- Al1 N8 Ti7 [Fm-3m, #225]: r2SCAN+DMFT at 600 K with no U on the anions DMFT optical conductivity integrated up to 0.5 eV, normalized to the band-structure value 90 %, daylight transmittance of a 10 nm film of the metal from dynamical mean-field theory 73 %, solar absorptance α_s of a planar surface (DMFT) 31.5 %, optical absorption coefficient α at λ = 5000 nm (DMFT) 53.9 per μm, DMFT-calculated reflectivity R at λ = 5000 nm 94 %, band gap in the paramagnetic state (DMFT optics) 0.0 eV
- Ag2 Ni1 O2 [C2/m, #12]: r2SCAN+DMFT at 600 K with no U on the anions DMFT optical conductivity integrated up to 0.5 eV, normalized to the band-structure value 77 %, visible light transmittance of a 10 nm film (DMFT) 47.1 %, DMFT solar absorptance of a flat metal surface 50 %, optical absorption coefficient α at λ = 633 nm (DMFT) 34.3 per μm, DMFT-calculated reflectivity R at λ = 633 nm 38 %, band gap in the paramagnetic state (DMFT optics) 0.0 eV [experiment: band gap = 0 eV (a metal, no gap)]